Computed values

With DFT (PBEsol), we obtain for a neutral O vacancy (4-fold site) in Hf3 O8 Ti1 in No. 121 (24-atom cell, from the pure elements) a defect formation energy of 5.82 eV. With r2SCAN meta-GGA, we obtain for B33 ZrNi a density of states within about 0.2 eV of the Fermi level of 0.564 states/eV per atom and a mean Fermi velocity of 3.512 10⁵ m/s. Calculations on N4 Nb1 Ti3 in No. 123 with MACE-MPA-0 (machine-learned potential) yield a volume of 9.9 Å³/atom. With r2SCAN meta-GGA, we obtain for In on the Si site (next to 3 Hf, 2 Si and 4 Zr) in Hf1 Si2 Zr1 in No. 11 (1 in 16) a density of states within about 0.4 eV of the Fermi level of 0.285 states/eV per atom. With r2SCAN meta-GGA, we obtain for Mo1 Ni1 P2(11-20) surface in No. 194 (6.6 Å film) a work function of 4.86 eV. As measured, bulk O2 Si1 (P42/mnm) has an optical gap of 8.75 eV (single crystal, 290 K, optical absorption threshold). With DFT (PBE), we obtain for O2 Si1(010) surface in No. 33 (7.1 Å film) a calculated smallest direct gap of 3.574 eV. Calculations on Co1 Ni1 Ru1 Si6(100) surface in No. 44 (7.6 Å film) with DFT (PBE) yield a mean distance to the nearest neighbour of 2.330 Å, a distance between the film's outermost nuclei of 5.919 Å and a shortest distance between two atoms of 2.305 Å. With DFT (PBEsol), we obtain for the (100) surface of Ag2CuAl in I-4m2 (7.7 Å film) a mean distance to the nearest neighbour of 2.671 Å, a distance between the film's outermost nuclei of 5.874 Å and a shortest distance between two atoms of 2.661 Å. Calculations on As4 Cd1 In4 S1(11-20) surface in No. 160 (6.5 Å film) with PBE+D3(BJ) yield an ionization energy of 5.03 eV. Calculations on S substituting for As in InAlPAs in P3m1 (1 in 9) with DFT (PBE) yield a lattice constant a of 4.101 Å, a lattice constant c of 6.808 Å, a mean distance from the doped site to its 4 nearest neighbours of 2.574 Å and a change in volume per atom of -0.346 %. In experiments on VO2 (P21/c), the work function is 4.81 eV. Calculations on the (100) surface of rutile VO2 in P42/mnm (9.1 Å film) with DFT (PBEsol) yield a work function of 5.70 eV. Calculations on a two-dimensional crystal of As1 I1 Rh1 in No. 156 (3 layers) with PBE+D3(BJ) (remark: doubtful) yield a work function of 4.57 eV. Calculations on Ga on the Sn site (4-fold site) in N4 Sn3 in No. 141 (1 in 12) with DFT (PBEsol) yield a net spin moment of the cell of 0.979 μB and a largest spin moment on one atom of 0.139 μB. Calculations on Ni2GeSi in Pmn21 with DFT (PBEsol) yield a calculated band gap of 0.00 eV. In the lab, CdSe (wurtzite, P63mc) shows an electron affinity of 4.95 eV (300 K). Calculations on the (10-10) surface of wurtzite CdSe in P63mc (7.5 Å film) with WC yield an electron affinity of 4.27 eV. With DFT (PBE), we obtain for Be(11-20) surface in No. 194 (13.6 Å film) a density of states within about 0.2 eV of the Fermi level of 0.083 states/eV per atom. With DFT (PBEsol), we obtain for the (010) surface of VTiSi2 in Cmmm (8.4 Å film) a mean distance to the nearest neighbour of 2.511 Å, a distance between the film's outermost nuclei of 6.472 Å and a shortest distance between two atoms of 2.487 Å. Calculations on Co1 Fe2 Ni1(110) surface in No. 123 (8.1 Å film) with DFT-LDA yield a density of states within about 0.2 eV of the Fermi level of 0.983 states/eV per atom, a spin polarisation near the Fermi level of -53.79 % and a largest spin moment on one atom of 2.740 μB. In experiments on bulk AlP (F-43m), the band gap is 2.45 eV (300 K). Calculations on zinc-blende AlP(110) surface in No. 216 (3.9 Å film) with HSEsol yield a calculated band gap of 3.04 eV. Calculations on Cu1 O1(101) surface in No. 131 (7.7 Å film) with rev-vdW-DF2 (remark: doubtful: it includes the strain energy of another functional's geometry) yield a surface energy of 0.87 J/m2. Calculations on neutral H at an interstitial site in B8 Cr1 Mo1 in No. 12 (30-atom cell) with DFT (PBE) yield a density of states within about 0.4 eV of the Fermi level of 0.127 states/eV per atom. Calculations on a film with its surfaces parallel to the (110) planes of Cl1 Cu1 (about 9 Å thick, with I for the outermost Cl) with DFT (PBEsol) yield a mean distance to the nearest neighbour of 2.308 Å, a height between the outermost atoms of 8.704 Å and a distance from a replaced site to the nearest atom of the rest of the film of 2.484 Å. Experiment gives Sb2 Sn1 Zn1 (I-42d) a = 6.273, c = 12.546 Å (chalcopyrite, 298 K). Calculations on Sb2 Sn1 Zn1 in No. 122 with r2SCAN meta-GGA (remark: doubtful: the k-mesh, or the interpolation on it, may be too coarse) yield a lattice constant a of 6.362 Å and a lattice constant c of 12.50 Å. With DFT (PBEsol), we obtain for neutral Ta on the Nb site in C1 N1 Nb1 Ta1 in No. 160 (28-atom cell, from the pure elements) (remark: doubtful: it includes the strain energy of another functional's geometry) a defect formation energy of 0.04 eV.